DFT results

According to r2SCAN+rVV10, monoclinic GaInAg2Te2Se2 (C2) has a magnetic moment of 0.0 μB/atom.

According to r2SCAN, a (112)-oriented tetragonal GaPtZr4 surface (P4/mcc) has a surface energy of 1.9 J/m2.

At the r2SCAN level, a (011)-oriented orthorhombic PbSrGeO4 surface (P2_12_12_1) shows a surface energy of 0.6 J/m2.

According to r2SCAN, LiAg2PS4 (I-42m) has a volume of 21 Å³/atom.

According to r2SCAN, a (20-1)-oriented monoclinic TaSi15B8P8 surface (C2) has a surface energy of 1.6 J/m2.

At the r2SCAN level, a (10-10)-oriented WC-type HfS surface (remark: on the Hf side of (10−10), next to Hf) shows a barrier to splitting adsorbed CH4 in r2SCAN of 0.21 eV, an energy of CH4's fragments side by side in r2SCAN of -1.94 eV and a transition-state energy for splitting CH4 in r2SCAN of -0.12 eV.

At the r2SCAN+rVV10 level, a (116)-oriented tetragonal ZnCd2Hg2Se5 surface (I-4m2) shows a surface energy of 0.4 J/m2.

At the PBEsol level, orthorhombic V5B6 (Cmmm) (compare: mixture) shows a volume in PBEsol of 8.52 Å³ per atom and a formation energy in PBEsol of -0.890 eV per atom.

According to r2SCAN, ziesite (V2Cu2O7) has a bulk modulus of 80 GPa. In experiments on it, the bulk modulus is 53.9 GPa (single crystal, single-crystal X-ray diffraction in helium).

According to HSE06, monoclinic RuGdCa2O6 (C2/m) has a calculated least direct gap of 2.50 eV.

According to an optimally tuned hybrid (PBE-based, with a spin-orbit correction), tetragonal Ga2GeTe (I-42d) has a calculated excess of the least direct gap over the band gap, by the optimally tuned hybrid of 0.00 eV.

At the r2SCAN level, paranatrolite (Na2Al2Si3O10·3H2O) shows a magnetic moment of 0.0 μB/atom.

At the optB86b-vdW level, monoclinic PdSeO3 (P2_1/m) shows a magnetic moment of 0.0 μB/atom.

At the r2SCAN+rVV10 level, the V_{S}⁰ defect in tetragonal InZn2AgS4 (I-42m) (under sulfur-rich conditions) shows a formation energy of 2.5 eV.

According to PET-MAD, on structures that it relaxed and DFT didn't, a (121)-oriented orthorhombic AlMnTh surface (Imma) (remark: on (121), next to Mn and Th) has a barrier to splitting gaseous CH4 by a learned potential, which relaxed the structures of 0.184 eV, a barrier to splitting adsorbed CH4 by a learned potential, which relaxed the structures of 0.51 eV, a transition-state energy for splitting CH4 by a learned potential, which relaxed the structures of 0.18 eV and an energy of CH4's fragments side by side by a learned potential, which relaxed the structures of -0.91 eV.

At the r2SCAN level, orthorhombic SnAg2Te2S (Cmc2_1) shows a volume of 30 Å³/atom.

According to r2SCAN, a (001)-oriented orthorhombic Y5Si2As2 surface (Cmce) has a surface energy of 1.1 J/m2.

According to r2SCAN, a (221)-oriented orthorhombic Sn5Sr3 surface (Cmcm) (remark: perhaps lowered by a distortion) has a surface energy of 0.5 J/m2.

At the r2SCAN+U level, a (0001)-oriented trigonal Ta2Ni2Mg2O9 surface (P-3c1) shows an adsorption energy of H on an anion of 0.39 eV.

At the r2SCAN level, the V_{La}⁰ defect in B1 LaSe (under lanthanum-rich conditions) shows a formation energy of 2.0 eV.

At the r2SCAN level, a (10-10)-oriented hexagonal OsSb surface (P6_3/mmc) shows a work function of 4.9 eV.

According to an optimally tuned hybrid (PBE-based), scheelite-type MoBaO4 (I4_1/a) has a tuned share of exact exchange at short range of 26.0 % and a spread of the Wannier function that it's tuned on of 3.72 Å².

At the HSE06 level, tetragonal Mg2Ca2As2O (I4/mmm) shows a calculated least direct gap of 1.78 eV, a calculated band gap with spin-orbit coupling of 1.66 eV, a density of 3.67 g/cm³ and an energy above competing phases of 9 meV/atom.

According to r2SCAN, cubic GaCu3 (Pm-3m) has a magnetic moment of 0.0 μB/atom.